{"formula": "CsH2PO4 (cesium dihydrogen phosphate)", "sg": "#11", "xc": "vdW-DF2", "ΔEf [eV per atom]": -1.84, "expt.": "formation enthalpy -374 kcal/mol, or -2.027 eV/atom (298 K)"}
{"formula": "alpha-quartz germania", "xc": "BLYP", "ΔEf [eV per atom]": -1.58, "expt.": "formation enthalpy -551 kJ/mol (hexagonal, 298 K)"}
{"formula": "Hf3Ge2", "sg": "#127", "xc": "LAK", "ΔEf [eV per atom]": -0.68}
{"formula": "NdB4", "sg": "P4/mbm", "xc": "BEEF-vdW", "ΔEf [eV per atom]": -0.57, "expt.": "formation enthalpy -266 kJ/mol (give or take 0.016, at 298 K)"}
{"formula": "A15 Cr3Ga", "sg": "Pm-3n", "xc": "r2SCAN+rVV10", "ΔEf [eV per atom]": 0.00, "expt.": "formation enthalpy -47.2 kJ/mol (powder, 298 K, direct synthesis calorimetry)"}
{"formula": "B2 cesium chloride", "xc": "r2SCAN0", "ΔEf [eV per atom]": -2.27, "expt.": "formation enthalpy -106.3 kcal/mol (from solid metal and gaseous halogen)"}
{"formula": "B2 TmAu", "xc": "vdW-DF2", "ΔEf [eV per atom]": -0.94}
{"formula": "LaIn3", "sg": "#221", "xc": "RPBE", "ΔEf [eV per atom]": -0.47, "expt.": "formation enthalpy -49.94 kcal/mol (AuCu3 type, 298 K, DTA)"}
{"formula": "Magnéli phase tetravanadium heptoxide", "xc": "rVV10", "ΔEf [eV per atom]": -2.54, "expt.": "formation enthalpy -631 kcal/mol (298 K)"}
{"formula": "orthorhombic OsB2", "sg": "Pmmn", "xc": "r2SCAN+rVV10", "ΔEf [eV per atom]": -0.23}
{"formula": "β-potassium hexafluoroaluminate", "xc": "PBE", "ΔEf [eV per atom]": -3.16, "expt.": "K3AlF6 (I41/a): formation enthalpy -3358.1 kJ/mol"}
{"formula": "YB4 (yttrium tetraboride)", "sg": "#127", "xc": "MS2", "ΔEf [eV per atom]": -0.61, "expt.": "formation enthalpy -261.7 kJ/mol (UB4 type, 298 K, reaction calorimetry with Pt)"}
{"formula": "ScAu2", "sg": "#139", "xc": "revPBE+D3", "ΔEf [eV per atom]": -0.86, "expt.": "formation enthalpy -250.2 kJ/mol (high-temperature direct synthesis calorimetry)"}
{"formula": "Heusler Mn2VGa", "case": "at the r²SCAN equilibrium geometry", "xc": "RPA", "remark": "from α-Mn", "ΔEf [eV per atom]": -0.20}
{"formula": "EuPd2Si2", "sg": "#139", "xc": "RPBE", "ΔEf [eV per atom]": -0.80}
{"formula": "corundum-type chromium(III) oxide", "xc": "PBEsol", "ΔEf [eV per atom]": -2.02, "expt.": "formation enthalpy -1128.4 kJ/mol, or -2.339 eV/atom (hexagonal, 298 K)"}
{"formula": "orthorhombic chromium monoboride", "xc": "HSE06+D3", "ΔEf [eV per atom]": -0.20, "expt.": "formation enthalpy -75.4 kJ/mol (orthorhombic)"}
{"formula": "Ca3WO6 (tricalcium tungstate)", "sg": "#14", "xc": "r2SCAN", "ΔEf [eV per atom]": -3.05, "expt.": "formation enthalpy -2930 kJ/mol (298 K, thermochemical tables)"}
{"formula": "C54 TiSi2", "sg": "Fddd", "xc": "HSE06", "ΔEf [eV per atom]": -0.57, "expt.": "formation enthalpy -160 kJ/mol, or -0.554 eV/atom (mass spectrometry)"}
{"formula": "monoclinic CuMnO2", "xc": "HSE06", "ΔEf [eV per atom]": -1.42}
{"formula": "alpha-calcium tetraborate", "xc": "B3LYP", "ΔEf [eV per atom]": -2.85, "expt.": "formation enthalpy -798.8 kcal/mol (single crystal, 298 K)"}
{"formula": "BaV2O5(SeO3)", "sg": "#62", "xc": "PBE+D3", "ΔEf [eV per atom]": -2.16}
{"formula": "cubic Laves phase GdPt2", "xc": "rev-vdW-DF2", "ΔEf [eV per atom]": -1.11, "expt.": "formation enthalpy -299.9 kJ/mol, or -1.036 eV/atom (powder, direct synthesis calorimetry)"}
{"formula": "H4B2O4", "sg": "P21/c", "xc": "HSE06+D3", "ΔEf [eV per atom]": -1.43, "expt.": "H4B2O4 (phase not stated): formation enthalpy -1410 kJ/mol (single crystal, 298.15 K, solution reaction calorimetry)"}
{"formula": "TiB", "sg": "Pnma", "xc": "HSE06", "ΔEf [eV per atom]": -0.92, "expt.": "formation enthalpy -0.83044 eV/atom (298 K)"}
{"formula": "cubic perovskite potassium niobate", "xc": "r2SCANh", "ΔEf [eV per atom]": -2.77, "expt.": "KNbO3 (orthorhombic perovskite, Amm2): formation enthalpy -1336 kJ/mol (powder, 298 K, oxide melt solution calorimetry with thermochemical cycle)"}
{"formula": "Sc2Co", "sg": "#140", "xc": "B3LYP", "ΔEf [eV per atom]": -0.19, "expt.": "formation enthalpy -80.2 kJ/mol (give or take 0.02, by direct synthesis calorimetry)"}
{"formula": "hedenbergite (CaFeSi2O6)", "xc": "r2SCAN+D4", "ΔEf [eV per atom]": -2.84, "expt.": "formation enthalpy -2839.9 kJ/mol (hedenbergite, 298.15 K)"}
{"formula": "1T-VSe2", "sg": "P-3m1", "xc": "MS2", "ΔEf [eV per atom]": -0.77}
{"formula": "Gd5Si3", "sg": "#193", "xc": "LAK", "ΔEf [eV per atom]": -0.61}
{"formula": "Mn2ZnAs2", "sg": "#164", "xc": "vdW-DF2", "remark": "it relaxed far from the starting structure", "ΔEf [eV per atom]": 0.05}
{"formula": "MgCr2O4 (magnesium chromite)", "sg": "#227", "xc": "PBE", "ΔEf [eV per atom]": -2.22, "expt.": "formation enthalpy -1783.6 kJ/mol (picrochromite, 298.15 K)"}